DFT results

Pd2Au8InSn (P-1) was studied in BEEF-vdW, where its formation energy equals -0.14 eV per atom.
Within hybrid DFT (HSE06), Hf2Sn (Cmmm) ((100) biaxial strain, ε = +1%) is found to have a density of states within about 0.2 eV of the Fermi level of 0.518 states/eV per atom, an energy relative to the unstrained cell of 1.878 meV/atom and a mean in-plane stress, positive in tension of 1.329 GPa.
Sr2SnI6 (C2/m) was studied in DFT (LDA), where its lowest optical phonon at the zone centre (negative if imaginary) equals 13.14 cm⁻¹.
Within rMS-RPBEl, SnGeSe4 (C2) (remark: doubtful: it relaxed to a cell whose proportions differ from the given one's by over 8%) is found to have a volume of 34.2 Å³ per atom.
In2Ga5As7 (R3m) was studied in PET-OMAD-S (machine-learned potential), where its formation energy equals -0.26 eV per atom.
Within EAM (force field), Ta7Mo (Cmmm) (-2.4% (010) biaxial strain, out-of-plane dimension fixed) (remark: without LO-TO splitting) is found to have a highest zone-center phonon frequency of 204 cm⁻¹.
TaPO5 (P4/nmm) was studied in DFT (r2SCAN), where its volume equals 11.9 Å³ per atom. In the lab, TaPO5 (P21/c) shows a volume of 14.08 Å³/atom (diffraction).
Ag2HgSiOTe3 (Cm) was studied in hybrid DFT (HSE06), where its volume equals 28.9 Å³ per atom.
Within DFT (PBEsol), YTlGeI6 (P312) is found to have a lowest optical phonon at the zone centre (negative if imaginary) of 16.39 cm⁻¹, a mean electronic relative permittivity of 5.686, a long-wavelength refractive index (mean over directions) of 2.385 and a birefringence (extraordinary less ordinary index) of -0.129.
AuNbF6 (Fm-3m) was studied in SevenNet-l3i5+D3(BJ) (machine-learned potential), where its formation energy equals -2.27 eV per atom.
Ti4PtAg (Cmmm) was studied in DFT (PBEsol), where its density of states within about 0.2 eV of the Fermi level equals 0.802 states/eV per atom, its shear modulus (Hill average) equals 56.39 GPa, its Young's modulus (Hill average) equals 150.6 GPa, its Poisson's ratio (Hill average) equals 0.336, its longitudinal speed of sound in a polycrystal equals 5.160 km/s and its transverse speed of sound in a polycrystal equals 2.567 km/s.
Within PET-OMat-S (machine-learned potential), NbTa3Si2 (Fmm2) is found to have a bulk modulus of 211 GPa.